Computed values

We ran r2SCAN meta-GGA on PtPd5Mg4P6 (Immm) and found that its ΔEf is -0.56 eV/atom.
We ran r2SCAN meta-GGA on MgNi3B (Pm-3m) and found that its ΔEf is -0.23 eV/atom.
We ran r2SCAN meta-GGA on BaY4Si5O17 (P21/m) and found that its ΔEf is -3.47 eV/atom.
When NbNiO3 (P-1) is calculated with r²SCAN+U, the ΔEf is -2.18 eV/atom.
When SnSi2O6 (C2/c) is calculated with r2SCAN meta-GGA, the ΔEf is -2.56 eV/atom.
When Sc4GeTe4 (C2/m) is calculated with r²SCAN+U, the ΔEf is -1.33 eV/atom.
We ran vdW-DF-cx on NbTaSe (P4/nmm) and found that its ΔEf is -0.55 eV/atom.
When PdPS (Pbcn) is calculated with r²SCAN+rVV10, the ΔEf is -0.51 eV/atom.
We ran r2SCAN meta-GGA on AlCdON (Pmc21) and found that its ΔEf is -1.48 eV/atom.
We ran DFT (PBEsol) on BeRh (Pm-3m) and found that its ΔEf is -0.61 eV/atom.
When CaSi6N8 (Imm2) is calculated with r2SCAN meta-GGA, the ΔEf is -1.26 eV/atom.
We ran r2SCAN meta-GGA on ZrSc4Y (Amm2) and found that its ΔEf is 0.04 eV/atom.
When HgKSbS3 (C2/c) is calculated with r2SCAN meta-GGA, the ΔEf is -0.66 eV/atom.
We ran r2SCAN meta-GGA on GaHf4N2 (P63/mmc) and found that its ΔEf is -1.24 eV/atom.
When BeRu2Ta (Fm-3m) is calculated with r2SCAN meta-GGA, the ΔEf is -0.41 eV/atom.
We ran r2SCAN meta-GGA on β′-ZnCu and found that its ΔEf is -0.11 eV/atom. As measured, it has a formation enthalpy of -24.1 kJ/mol (ordered).
When CrB-type ScSi (Cmcm) is calculated with DFT (PBEsol), the ΔEf is -0.91 eV/atom.
We ran r2SCAN meta-GGA on CaAgGe2 (Pnma) and found that its ΔEf is -0.39 eV/atom.
When scheelite-type potassium pertechnetate is calculated with r2SCAN meta-GGA, the ΔEf is -1.85 eV/atom. In experiments on it, the formation enthalpy is -1022 kJ/mol (assessed cycle from measured solution and combustion enthalpies).
We ran r²SCANh on monoclinic Cu2SiS3 and found that its ΔEf is -0.60 eV/atom.
We ran r²SCAN+rVV10 on CuAg2AsS4 (Pc) and found that its ΔEf is -0.18 eV/atom.
When Zn7Sr2 (R-3m) is calculated with r2SCAN meta-GGA, the ΔEf is -0.21 eV/atom.
When CuAg2SbTe4 (I-42m) is calculated with r2SCAN meta-GGA, the ΔEf is -0.05 eV/atom.
When Au2CaS2 (I41/amd) is calculated with r²SCAN+rVV10, the ΔEf is -0.95 eV/atom.